{"compound": "α-HO₂Sc", "space_group": "#62", "method": "PET-OMAD-S+D3(BJ) (machine-learned potential)", "volume [Å³ per atom]": 9}
{"compound": "Ru11Ir", "space_group": "Pmm2", "method": "SevenNet-l3i5 (machine-learned potential)", "remark": "without LO-TO splitting", "maximum zone-center phonon frequency (no LO-TO splitting) [1/cm]": 233}
{"compound": "B2 LiMg", "space_group": "Pm-3m", "system": "at 1.5 GPa", "method": "DFT-r2SCAN", "near-Fermi-level density of states (DOS, window half-width ≈ 0.2 eV) [states/eV per atom]": 0.381, "avg. Fermi velocity v_F [10⁵ m/s]": 9.954}
{"compound": "HfO₆Sr₂Ti", "space_group": "#87", "system": "-3% isotropic strain within the (001) plane", "method": "MACE-MPA-0 (machine-learned potential)", "volume [Å³ per atom]": 13}
{"compound": "LuO₇ScSi₂", "space_group": "#5", "system": "at 8 GPa", "method": "PET-OMAD-S (machine-learned potential)", "volume [Å³ per atom]": 11}
{"compound": "HfLi₈O₆", "space_group": "#148", "system": "+1% isotropic strain within the (0001) plane", "method": "HSE06@PBE", "calculated electronic band gap [eV]": 7.0}
{"compound": "Ga₃Pd₇", "space_group": "#12", "method": "DFT-PBEsol", "near-Fermi-level density of states (DOS, window half-width ≈ 0.2 eV) [states/eV per atom]": 0.298}
{"compound": "Ba₆O₁₈PtV₅", "space_group": "#1", "method": "PBE+U", "magnetic moment [Bohr magnetons per atom]": 0.2}
{"compound": "Al2TaNbS8", "space_group": "C2", "system": "+3% biaxial strain in the (001) plane", "method": "DFT-PBEsol", "longest Nb bond length in the first coordination shell [Å]": 2.283, "ε_⊥ (normal to the (001) plane) [%]": -1.693}
{"compound": "Be3ZnO4", "space_group": "Pm", "method": "DFT-PBEsol", "formation energy [eV atom⁻¹]": -2.4}
{"compound": "RuS₄Si", "space_group": "#65", "method": "PET-OMat-S (machine-learned potential)", "compression modulus [GPa]": 104}
{"compound": "O₂Si", "space_group": "#9", "method": "DFT-PBE", "remark": "without LO-TO splitting", "maximum zone-center phonon frequency (no LO-TO splitting) [1/cm]": 1210, "measured": "O2Si (P42/mnm): highest zone-centre phonon 966.2 cm⁻¹ (Raman)"}
{"compound": "S₃SbTl", "space_group": "#62", "method": "MACE-MPA-0 (machine-learned potential)", "lowest optical phonon frequency at Γ (imaginary shown as negative) [1/cm]": 19.84}
{"compound": "HfCoIr2Si4", "space_group": "Pm", "method": "DFT-PBEsol", "smallest first-neighbour distance of cobalt [Å]": 2.215, "longest Co bond length in the first coordination shell [Å]": 2.361}
{"compound": "CuCoSeTe", "system": "sheet", "method": "revPBE", "magnetic moment [Bohr magnetons per atom]": 0.6}
{"compound": "CaNb₂Ni₂O₇", "space_group": "#139", "method": "PBE+U", "maximum local spin moment [μB]": 1.010}
{"compound": "Na₂NbO₆Ta", "space_group": "#123", "system": "at 12 GPa", "method": "rSCAN", "volume [Å³ per atom]": 12}
{"compound": "GeS₂Se₂Sn", "system": "free-standing 2D crystal, uniaxial ε = -2.4% along the shortest lattice translation", "method": "HSEsol", "calculated minimum direct energy gap [eV]": 1.316}
{"compound": "InN", "space_group": "#187", "method": "DFT (LDA)", "near-Fermi-level density of states (DOS, window half-width ≈ 0.2 eV) [states/eV per atom]": 0.205, "avg. Fermi velocity v_F [10⁵ m/s]": 4.025, "ΔE relative to the WZ phase [meV per atom]": 517.6}
{"compound": "AgNaSn", "space_group": "#194", "method": "SevenNet-0 (machine-learned potential)", "C44 [GPa]": 9.45, "Poisson's ratio (Voigt–Reuss–Hill average)": 0.359, "isotropic aggregate V_P [km s⁻¹]": 3.419, "shear sound speed (polycrystalline) [km s⁻¹]": 1.606, "Debye characteristic temperature from elastic data [K]": 191.0}
{"compound": "GeIrPt₃Si₃", "space_group": "#6", "method": "optB88-vdW", "near-Fermi-level density of states (DOS, window half-width ≈ 0.2 eV) [states/eV per atom]": 0.273}
{"compound": "C₂HfSi", "space_group": "#160", "method": "DFT-PBEsol", "remark": "without LO-TO splitting", "maximum zone-center phonon frequency (no LO-TO splitting) [1/cm]": 776}
{"compound": "In4GaP4As", "space_group": "Imm2", "method": "DFT-PBE", "calculated minimum direct energy gap [eV]": 0.273}
{"compound": "GePd₂Si", "space_group": "#99", "method": "DFT-PBEsol", "remark": "doubtful", "near-Fermi-level density of states (DOS, window half-width ≈ 0.2 eV) [states/eV per atom]": 0.242}